Simulation summary

crystal; space group; case; method; maximum local spin moment [μ_B]; lab value
perovskite KNiF₃; Pm3̄m; -; TPSS; 1.606; ordered moment 1.9 μB (perovskite, for Ni, neutron diffraction)
CuFeO2; P63/mmc; spins parallel; LDA (VWN); 0.990; CuFeO2 (R-3m): ordered moment 4.4 μB (for Fe, by neutron diffraction)
C₁₆H₂₈CuN₂O₂; C2/c; -; r²SCAN+D4; 0.614; -
KNdSe₂; R3̄m; -; DFT (r2SCAN); 2.755; -